Q: What does r²SCAN give for delafossite CuGaO2 (R-3m)?
A: The mean atomic volume is 10.9 Å3/atom.
Experiment gives CuGaO2 (R-3m) a volume of 11.32 Å³/atom (diffraction).

Q: What does PBEsol give for orthorhombic Ca2MgTe2S (Immm)?
A: The mean atomic volume is 26.8 Å3/atom.

Q: What does PBEsol give for monoclinic MgSn2 (C2/m)?
A: The mean atomic volume is 24.5 Å3/atom.

Q: What does r2SCAN+rVV10 give for tetragonal Fe4Co5 (I4/mmm)?
A: The mean atomic volume is 11.2 Å3/atom.